* BNH3F3 in R3m: r²SCAN+rVV10 volume 8.5 Å³/atom [lab value: BNH3F3 (Pbca): volume 9.70 Å³/atom (diffraction)]
* Al2BaO4 in P6322: SCAN computed band gap 4.49 eV [lab value: Al2BaO4 (P63): optical gap 6.5 eV (roughly, at 10 K, by ultraviolet excitation spectroscopy, on a powder)]
* Sn5In2V3 in Amm2: r2SCAN magnetic moment 0.01 μB/atom
* TaW2N5 in P3: r2SCAN density 11.57 g/cm³, energy above competing phases 178 meV/atom, cohesive energy 6.58 eV/atom, states at Fermi level 0.06 per eV per atom
* Cu3NaTe2 in R3m: HSE06 computed band gap 1.01 eV
* Al5NiMg in I4/mmm: r2SCAN volume 16.2 Å³/atom
* Zr7B3 in P-6m2: r2SCAN formation energy -0.47 eV/atom
* Al4ZnFeMn9B10 in Amm2: r2SCAN magnetic moment 0.00 μB/atom
* In2FeMnO6 in P31m: r²SCAN+U formation energy -1.89 eV/atom
* TaSnGaS5 in P-1: r²SCAN+rVV10 density 4.65 g/cm³, energy above competing phases 113 meV/atom, cohesive energy 4.54 eV/atom
* Sr2MoOS3 in P21: r2SCAN largest atomic moment 1.30 μB, magnetisation 0.00 T
* FeNi3Ge4 in Pm: PBEsol (remark: the magnetic order is undecided) magnetic moment 0.00 μB/atom
* CoPd5CuGaS2 in C222: PBEsol (remark: the magnetic order is undecided) magnetic moment 0.00 μB/atom
* MgTi2O4 in I41/a: r²SCAN+U bulk modulus 163 GPa
* Na2CBr in Immm: r2SCAN formation energy -0.75 eV/atom
* Ni4CoLa in Cmmm, (100) slab: r2SCAN work function 3.68 eV